DFT results

r²SCAN predicts that orthorhombic YAlPAs (space group Pmm2) has a calculated largest eigenvalue gap in the neighborhood of the Fermi level of 0.919 eV and a calculated electronic gap between occupied and empty levels of 0.919 eV.
r²SCAN predicts that a N atom occupying an O lattice site (N_O) (6-fold site) in tetragonal strontium nickel tungstate (N doping level: 8.33%) (remark: doubtful) has a calculated largest eigenvalue gap in the neighborhood of the Fermi level of 0.543 eV. In experiments on undoped Sr2NiWO6 (I4/m), the band gap is 3.3 eV (powder, UV-vis diffuse reflectance).
PBEsol gives a neutral O vacancy (site 4 of 4) in LaYNb2O8 (space group C2) (24-atom cell) a calculated largest eigenvalue gap in the neighborhood of the Fermi level of 2.670 eV and a calculated electronic gap between occupied and empty levels of 0.719 eV.
PBEsol predicts that B substituting for Si (site 1 of 2) in 4H-SiC (space group P63mc) (1 in 16) has a calculated largest eigenvalue gap in the neighborhood of the Fermi level of 1.965 eV and a calculated electronic gap between occupied and empty levels of 0.000 eV. Experimentally, undoped SiC (4H, P63mc) has a band gap of 3.3 eV (indirect).
HSE06@PBE predicts that trigonal Cd2ZnTe3 (space group P3m1) has a calculated largest eigenvalue gap in the neighborhood of the Fermi level of 1.282 eV and a calculated electronic gap between occupied and empty levels of 1.282 eV.
HSE06@PBE predicts that CdS (space group P63mc) has a calculated largest eigenvalue gap in the neighborhood of the Fermi level of 1.929 eV and a calculated electronic gap between occupied and empty levels of 1.929 eV. When CdS (cubic, F-43m) is measured, the band gap is 2.41 eV.
HSE06@PBE gives monoclinic Pb2WMoO8 (space group C2) a calculated largest eigenvalue gap in the neighborhood of the Fermi level of 4.351 eV and a calculated electronic gap between occupied and empty levels of 4.351 eV.
PBEsol predicts that a Br atom occupying a S lattice site (Br_S) (site 2 of 2) in trigonal Mg3S2Se (space group P3m1) (1 in every 8 substituted) has a calculated largest eigenvalue gap in the neighborhood of the Fermi level of 2.300 eV and a calculated electronic gap between occupied and empty levels of 0.000 eV.
r²SCAN gives a neutral Fe-site vacancy (V_Fe) in orthorhombic iron oxyfluoride (FeOF) (space group Pmn21) (supercell of 24 atoms) a calculated largest eigenvalue gap in the neighborhood of the Fermi level of 0.255 eV and a calculated electronic gap between occupied and empty levels of 0.000 eV.
SCAN predicts that a Bi atom occupying a Zr lattice site (Bi_Zr) (site 1 of 2) in tetragonal HfZr3O8 (space group I-42m) (Bi doping level: 16.7%) has a calculated largest eigenvalue gap in the neighborhood of the Fermi level of 3.327 eV and a calculated electronic gap between occupied and empty levels of 0.272 eV.
HSE06 gives K3Ta2NbO9 (space group P4/mmm) a calculated largest eigenvalue gap in the neighborhood of the Fermi level of 2.910 eV and a calculated electronic gap between occupied and empty levels of 2.910 eV.
HSE03 gives a Cu atom occupying a Zn lattice site (Cu_Zn) (site 1 of 2) in trigonal MgZnO2 (space group P3m1) (1 in every 8 substituted) a calculated largest eigenvalue gap in the neighborhood of the Fermi level of 1.548 eV, a calculated electronic gap between occupied and empty levels of 0.000 eV, a net μ_spin per cell of 1 μ_B and a highest spin moment of any atom of 0.624 μ_B. Experiment gives MgZnO2 (alloy, P63mc) a band gap of 4.5 eV (film).
revPBE+D3(BJ) predicts that pyrochlore indium germanate has a calculated largest eigenvalue gap in the neighborhood of the Fermi level of 1.330 eV and a calculated electronic gap between occupied and empty levels of 1.330 eV. In experiments on In2Ge2O7 (C2/m), the band gap is 4.43 eV.
r²SCAN+rVV10 gives a W atom occupying a Mo lattice site (W_Mo) (site 2 of 4) in monoclinic Mo4Se5S3 (space group Cm) (1 in every 8 substituted) a calculated largest eigenvalue gap in the neighborhood of the Fermi level of 0.963 eV and a calculated electronic gap between occupied and empty levels of 0.963 eV.
r²SCAN+D4 predicts that triclinic SrCaZn4P4 (space group P-1) has a calculated largest eigenvalue gap in the neighborhood of the Fermi level of 1.100 eV and a calculated electronic gap between occupied and empty levels of 1.100 eV.
PBEsol predicts that cubic boron antimonide has a calculated largest eigenvalue gap in the neighborhood of the Fermi level of 0.653 eV and a calculated electronic gap between occupied and empty levels of 0.653 eV.